DFT results

When monoclinic K₄SSe (#12) is calculated with rVV10, the density is 2.466 g/cm³, the mean distance to the nearest neighbour is 3.040 Å, the lattice constant a is 10.48 Å, the lattice constant b is 4.360 Å, the lattice constant c is 8.722 Å and the β of the conventional cell is 115.3 °.
When tetragonal Zr₂Si₂TeSe (#99) (-1% biaxial strain in the (110) plane) is calculated with PET-OMAD-S (machine-learned potential), the volume is 19.2 Å³/atom.
We ran MACE-MPA-0 (machine-learned potential) on MnP-type NiSi (remark: without LO-TO splitting) and found that its top optical phonon is 362 cm-1. In experiments on NiSi (Pnma), the highest zone-centre phonon is 398 cm⁻¹ (film, Raman scattering at room temperature).
We ran PBEsol on cubic CaTiO₃ and found that its lowest optical phonon at the zone centre (negative if imaginary) is -136.1 cm⁻¹.